First-principles data

| Compound | Symmetry | System | Method | Remark | Result | experiment |
|---|---|---|---|---|---|---|
| (100) TiRuO4 surface | P-421m | 9.3 Å slab | PBEsol | - | density of states within about 0.2 eV of the Fermi energy 0.692 states/eV per atom | - |
| CoNiSi4 | R-3m | Si_Ni^0, 24 atoms/cell | revTPSS | - | density of states within about 0.4 eV of the Fermi energy 0.262 states/eV per atom | - |
| alpha-quartz GeO2 | - | V_O^0, 27 atoms/cell | HSE06@PBE | - | theoretical maximum gap around the Fermi energy 4.975 eV; theoretical energy separation between the highest filled and lowest empty states 4.975 eV | undoped GeO2 (hexagonal, quartz type, P3121): band gap = 6.6 eV |
| ScAl5N6 | R3 | Pb_Sc, sublattice concentration 1/4 | LDA | - | energy of substitution 6.6 eV | - |
| (111) fcc Ni surface | - | 4.0 Å slab | PBE | - | E_vac − EF 5.0 eV | work function = 5.35 eV (fcc, (111) face) |
| (10-10) InGaN2 surface | R-3m | 3.7 Å slab | PBE | - | surface energy γ 1.4 J m⁻² | - |
| (11-20) Al5P2As3 surface | R3m | 8.0 Å slab | CHGNet 0.3.0 (machine-learned potential) | - | surface energy γ 0.5 J m⁻² | - |
| Cs2NiO2 | I4/mmm | - | PBEsol | - | lattice parameter a 4.352 Å; length of lattice vector c 13.40 Å | a = 4.407, c = 13.561 Å (298 K, powder X-ray diffraction) |
| SnSi5C6 | P31m | C_Si^0 (site 2 of 2), relative to the pure elements, supercell of 36 atoms | SevenNet-l3i5+D3(BJ) (machine-learned potential) | - | formation enthalpy 3.7 eV | - |
| LuInScAlO6 | R3 | - | PBEsol | - | bulk modulus K 176 GPa | - |
| PdPt3Ge2Si2 | Pm | - | PET-OMat-S (machine-learned potential) | - | volume per atom 16 A^3/atom | - |
| SnSb2Se2Te2 | R3m | sheet, 1 layer | r2SCAN+rVV10 | doubtful: it includes the strain energy of another functional's geometry | enthalpy of formation -0.2 eV per atom | - |